Calculations on Ni4Ag5Sn3 (space group P3m1) with PET-OMat-S (machine-learned potential) yield a V/N of 16.4 Å^3/atom.
With PET-OMat-S (machine-learned potential), we obtain for Bi₂O₂Te (space group I4/mmm, tetragonal) a V/N of 20.8 Å^3/atom.
Calculations on CdZnS2 (space group P3m1) (on the lattice of CdZnSe2) with Stillinger-Weber (force field) yield a lowest zone-centre optic mode frequency (negative when imaginary) of 97.25 cm-1.
With PET-OMat-S (machine-learned potential), we obtain for Al₄Co₂MoW (space group Pmm2, orthorhombic) ((001) in-plane biaxial strain of +1%) (remark: not the ground state) a strain energy of 1.900 meV/atom and an average in-plane stress (tensile positive) of 2.183 GPa.
Calculations on Mo₃S₈W (space group Imm2, orthorhombic) ((010) in-plane biaxial strain of +3%) with PBE+D3(BJ) yield a lattice parameter a of 3.244 angstrom, a cell length b of 23.93 angstrom, a unit cell dimension c of 5.620 angstrom, a volumetric mass density of 5.542 g/cm3, a mean nearest-neighbour distance of 2.421 angstrom and a minimum first-shell coordination distance d_min of Mo of 2.421 angstrom.
With DFT-PBEsol, we obtain for As₅In₈P₃ (space group P2, monoclinic) a V/N of 27.2 Å^3/atom.
Calculations on BeO₂Zn (space group P3m1, trigonal) ((0001) in-plane biaxial strain of -1.5%) with DFT-PBE yield a lattice parameter a of 2.927 angstrom, a unit cell dimension c of 5.051 angstrom, a volumetric mass density of 4.715 g/cm3, a mean nearest-neighbour distance of 1.725 angstrom, a minimum first-shell coordination distance d_min of Be of 1.594 angstrom and a d_max from Be to its first coordination shell of 1.773 angstrom.
Calculations on Hf3TiSi8 (space group C222) (+3% biaxial strain in the (001) plane) with DFT-PBE yield a d_max from Hf to its first coordination shell of 3.395 angstrom and an ε_⊥ (normal to the (001) plane) of -1.000 %.
With MACE-MPA-0 (machine-learned potential), we obtain for N₂NbTa (space group P3m1, trigonal) a C44 of 42.02 GPa.
Calculations on CoKO₂ (space group I4̄, tetragonal) ((001) in-plane biaxial strain of -1.5%) with PBEsol+U yield a largest local magnetic moment (spin contribution) of 2.797 Bohr magnetons.
With WC, we obtain for InLiTe₂ (space group P4̄m2, tetragonal) a CBM effective mass of 0.12 m_e.
With PBEsol+SOC, we obtain for AlSb (space group F-43m) a calculated E_g (direct) of 1.030 eV. When AlSb (F-43m) is measured, the smallest direct gap is 2.22 eV.
Calculations on a two-dimensional crystal of BN (uniaxial ε = +1.2% along the shortest lattice translation) with DFT-PBE yield a calculated E_g (direct) of 4.645 eV.
Calculations on orthorhombic ClTl with PET-OMAD-S (machine-learned potential) yield a G_Hill of 5.50 GPa, a Hill Young's modulus E_H of 15.08 GPa, a total energy with respect to the NaCl-type structure of -2.64 meV/atom, an isotropic Poisson ratio (VRH) of 0.370, a polycrystalline longitudinal sound velocity of 1.974 km/s and a transverse sound velocity v_t of the polycrystalline aggregate of 0.897 km/s. In experiments on ClTl (CsCl type, Pm-3m), the transverse speed of sound is 1.159 km/s (298 K, Hill average from single-crystal constants, ultrasonic pulse). In experiments on ClTl (Pm-3m), the shear modulus is 9 GPa, the Young's modulus is 25 GPa, the Poisson's ratio is 0.33 and the longitudinal speed of sound is 2.26 km/s (298 K).
Calculations on AgF₆InNa₂ (space group Fm3̄m, cubic) with DFT-PBEsol (remark: doubtful) yield a m_h* (harmonic average over directions) of 1.855 m_e.
With MACE-MPA-0 (machine-learned potential), we obtain for NO₂YZr (space group Pmma, orthorhombic) a lowest zone-centre optic mode frequency (negative when imaginary) of -280.9 cm-1.
With DFT-PBEsol, we obtain for C₁₀GeSi₈Sn (space group Pm, monoclinic) (sheared by +5.4% between the [001] and [010] axes) a m_h* (harmonic average over directions) of 0.613 m_e, a strain energy of 13.47 meV/atom and a τ of 7.221 GPa.
With PBE+D3(BJ), we obtain for GeSe₂ (space group P3̄m1, trigonal) a K_0 of 37 GPa.
Calculations on a two-dimensional crystal of Mo₂STe₃ (under an in-plane biaxial strain of +2.4%) with optB88-vdW (remark: doubtful) yield an IP of 4.80 eV.
Calculations on Al₂In₃N₆Sc (space group Cm, monoclinic) with SCAN yield a m_h* (harmonic average over directions) of 1.171 m_e.
With DFT-PBEsol, we obtain for Co₄GeSi₃ (space group R3, rhombohedral) (sheared by +2.25% between the [0001] and [112̄0] axes) a strain energy of 1.988 meV/atom and a τ of 2.606 GPa.
With DFT-PBE, we obtain for CoFeMnPt (space group P4mm, tetragonal) (ε_[001] = -4.5%, uniaxial) a DOS within ~0.2 eV of E_F of 0.669 states/eV per atom, a spin polarization around the Fermi energy of -56.34 % and a largest local magnetic moment (spin contribution) of 3.547 Bohr magnetons.
Calculations on AlBN₂ (space group P3m1, trigonal) ((0001) in-plane biaxial strain of +2%) with PET-MAD-S 1.6 (machine-learned potential) yield a strain energy of 11.34 meV/atom and an average in-plane stress (tensile positive) of 10.60 GPa.
With DFT-PBEsol, we obtain for GaN₂Sc (space group R3̄m, rhombohedral) a calculated E_g (direct) of 2.824 eV.
Calculations on L12 HfIr₃ with DFT-PBE yield a V/N of 15.6 Å^3/atom. Measurements on it find a volume of 15.13 Å³/atom (diffraction).
Calculations on InSn (space group Imma, orthorhombic) with MACE-MPA-0 (machine-learned potential) yield a formation energy per atom of 0.02 eV atom⁻¹.
With DFT (r2SCAN), we obtain for rutile CoF₂ ((001) in-plane biaxial strain of -1.2%) a lattice parameter a of 4.602 angstrom, a unit cell dimension c of 3.221 angstrom, a volumetric mass density of 4.718 g/cm3, a mean nearest-neighbour distance of 1.982 angstrom, a minimum first-shell coordination distance d_min of Co of 1.982 angstrom and a d_max from Co to its first coordination shell of 2.053 angstrom. When unstrained CoF2 (tetragonal, P42/mnm) is measured, a = 4.71, c = 3.169 Å and the density is 4.46 g/cm³.
With DFT-PBE, we obtain for GeSiTaV (space group Pmm2, orthorhombic) (remark: doubtful: it includes the strain energy of another functional's geometry) a formation energy per atom of -0.20 eV atom⁻¹.
Calculations on Pb2ZrTiO6 (space group Amm2) with SevenNet-0 (machine-learned potential) yield a formation energy per atom of -2.40 eV atom⁻¹.
Calculations on ClH₂Lu (space group P6/mmm, hexagonal) with PET-OMAD-S (machine-learned potential) yield a V/N of 14.8 Å^3/atom.
Calculations on a two-dimensional crystal of CdI₂ with rSCAN yield an IP of 6.63 eV.
With HSE06@PBE, we obtain for cubic Na₂O₄W ((001) in-plane biaxial strain of +1.6%) a calculated bandgap of 6.39 eV.